{"compound": "CaCr2O6", "space_group": "C2/c", "method": "r2SCAN+rVV10", "enthalpy of formation [eV/atom]": -2.27}
{"compound": "rubidium palladium antimonide (RbPdSb)", "space_group": "Cmcm", "method": "r2SCAN+rVV10", "enthalpy of formation [eV/atom]": -0.34}
{"compound": "thallium lead niobium oxide (Tl3PbNbO5)", "space_group": "Cm", "method": "HSE", "calculated direct band gap [eV]": 2.66}
{"compound": "cesium silver chloride (Cs2AgCl4)", "space_group": "P4/mmm", "method": "r2SCAN+rVV10", "volumetric mass density [g/cc]": 3.30, "energy relative to competing phases [meV per atom]": 75, "atomization energy per atom [eV/atom]": 3.03}
{"compound": "magnesium nickel antimonide (MgNiSb)", "space_group": "R-3m", "method": "r2SCAN+rVV10", "enthalpy of formation [eV/atom]": -0.38}
{"compound": "sodium cobalt nitride (NaCoN)", "space_group": "P4/nmm", "method": "r²SCAN", "enthalpy of formation [eV/atom]": 0.06}
{"compound": "strontium cadmium phosphide (SrCd2P2)", "space_group": "P-3m1", "method": "GGA-PBE", "volumetric mass density [g/cc]": 5.11, "energy relative to competing phases [meV per atom]": -107, "atomization energy per atom [eV/atom]": 2.63}
{"compound": "yttrium aluminum fluoride (YAlF6)", "space_group": "Imma", "method": "GGA-PBE", "magnetic moment per atom [μB/atom]": 0.00}
{"compound": "manganese rhodium arsenide (MnRhAs)", "space_group": "P-62m", "method": "r²SCAN", "bulk modulus K [GPa]": 147, "experimental value": "bulk modulus 117.2 GPa (high-pressure X-ray diffraction)"}
{"compound": "cesium chromium chloride (Cs3Cr2Cl9)", "space_group": "R3m", "method": "r2SCAN+U", "volumetric mass density [g/cc]": 3.31, "energy relative to competing phases [meV per atom]": 7}
{"compound": "lead copper oxide (Pb2Cu5O8)", "space_group": "Imm2", "method": "the learned potential PET-MAD, at its own relaxed structure and not DFT's", "volume from machine-learning force field relaxation without DFT refinement [Å^3/atom]": 13.67, "energy of formation from structural optimisation using only a machine-learning force field [eV/atom]": -0.783, "ML-predicted energy above hull at the ML-relaxed geometry [meV per atom]": 70}
{"compound": "lithium calcium yttrium fluoride (LiCaYF6)", "space_group": "C2/c", "method": "r²SCAN", "magnetic moment per atom [μB/atom]": 0.00}
{"compound": "silver bismuth fluoride (AgBiF4)", "space_group": "P4/mmm", "method": "r²SCAN", "elastic shear modulus [GPa]": 26, "elastic modulus [GPa]": 71}
{"compound": "SiS2OF6", "space_group": "P1", "method": "r2SCAN+D4", "lightest principal electron mass [m_0]": 2.73, "m*_DOS,e [m_0]": 8.17, "splitting between the lowest and next conduction bands at the conduction band minimum [eV]": 0.80, "minimum interband spacing to the next-higher band over near-edge electron states [eV]": 0.69, "lowest hole effective mass in any crystal direction [m_0]": 5.17, "m*_DOS,h [m_0]": 10.18}
{"compound": "thallium strontium manganese oxide (TlSr2MnO5)", "space_group": "Ima2", "method": "r2SCAN+U", "largest altermagnetic band splitting [eV]": 0.22, "mean altermagnetic band splitting [eV]": 0.021, "energy of the lowest non-altermagnetic order relative to the lowest altermagnetic order [meV per magnetic atom]": 15.6}
{"compound": "Nb-Rh-Zn compound NbRh2Zn", "space_group": "Fm-3m", "method": "r²SCAN", "magnetic moment per atom [μB/atom]": 0.00}
{"compound": "lithium chromium selenide (LiCr5Se8)", "space_group": "C2/m", "method": "r²SCAN", "maximum local magnetic moment [Bohr magnetons]": 2.98, "saturation magnetic polarisation Js [T]": 0.61, "magnetic energy difference ΔE = E_other − EFM (lowest-energy other order) [meV per magnetic atom]": 11}
{"compound": "ordered NbBr2.5Cl1.5", "space_group": "Cc", "method": "r2SCAN+D4", "enthalpy of formation [eV/atom]": -1.23}
{"compound": "yttrium titanium tungsten oxide (Y2TiWO8)", "space_group": "I-4", "method": "r2SCANh", "magnetic moment per atom [μB/atom]": 0.00}
{"compound": "ZnTiN2", "space_group": "P63mc", "method": "HSE", "calculated Eg [eV]": 2.02}
{"compound": "cesium plutonium fluoride (Cs2PuF6)", "space_group": "P-3m1", "method": "r²SCAN", "volume [Å^3/atom]": 20.7}
{"compound": "potassium nickel telluride (KNi2Te2)", "space_group": "I4/mmm", "method": "r2SCAN+rVV10", "remark": "the magnetic order is undecided", "magnetic moment per atom [μB/atom]": 0.00}
{"compound": "erbium aluminum silicide (Er2Al3Si2)", "space_group": "C2/m", "method": "r²SCAN", "remark": "4f levels left out", "calculated Eg [eV]": 0.00, "experimental value": "band gap 0 eV (metallic, no gap)"}
{"compound": "Sb2TeI", "space_group": "R-3m", "method": "r2SCAN+rVV10", "enthalpy of formation [eV/atom]": -0.17}
{"compound": "cesium lutetium cadmium sulfide (CsLuCd3S5)", "space_group": "R3m", "method": "r²SCAN", "volumetric mass density [g/cc]": 5.05, "energy relative to competing phases [meV per atom]": 14, "atomization energy per atom [eV/atom]": 3.59}
{"compound": "Yb2InGe2", "space_group": "P4/mbm", "method": "the free ion's multiplets", "effective magnetic moment of the free f ion at 300 K [Bohr magnetons]": 4.5}
{"compound": "bismuth tungsten oxide (Bi2WO6)", "space_group": "Aea2", "method": "GGA-PBE", "volumetric mass density [g/cc]": 8.80, "energy relative to competing phases [meV per atom]": -32, "atomization energy per atom [eV/atom]": 5.28, "experimental value": "Bi2WO6 (Pca21): density 9.5 g/cm³"}
{"compound": "A15 V3Ge", "space_group": "Pm-3n", "method": "r²SCAN", "volume [Å^3/atom]": 13.3, "experimental value": "volume 13.65 Å³/atom (diffraction)"}
{"compound": "Cs3Co4Se4Cl2", "space_group": "I4/mmm", "method": "r2SCAN+rVV10", "volumetric mass density [g/cc]": 5.22, "energy relative to competing phases [meV per atom]": 74, "atomization energy per atom [eV/atom]": 3.75, "total DOS at the Fermi energy [per eV per atom]": 0.27}
{"compound": "Sr2ZnO2Br2", "space_group": "I4/mmm", "method": "r2SCAN+rVV10", "bulk modulus K [GPa]": 50}
{"compound": "Co3O4", "space_group": "Fd-3m", "method": "r2SCAN+U+rVV10", "magnetic moment per atom [μB/atom]": 0.00}
{"compound": "Al7O3N5", "space_group": "R3m", "method": "r²SCAN", "volume [Å^3/atom]": 9.9}